Crystal, Space group, Case, Theory, Remark, Result, expt.
B2 AlRu, -, -, PET-MAD-S 1.6 (machine-learned potential), -, atomic volume 13.2 Å³/atom, volume = 13.39 Å³/atom (diffraction)
trigonal Cd2 Cl1 P1(11-20) slab, "P3m1, #156", 6.4 Å film, PBEsol, -, E_surf 0.27 J m⁻², -
stishovite (SiO2), P42/mnm, "F substituting for O, 1 in 16", SevenNet-l3i5 (machine-learned potential), -, substitution energy 1.17 eV, -
InGaPAs, P-4m2, "Cd substituting for Ga, under +1.5% of biaxial strain in the (001) plane (on the ordered crystal's own axes), 1 in 8", PBE, doubtful: it includes the strain energy of another functional's geometry, substitution energy 1.06 eV, -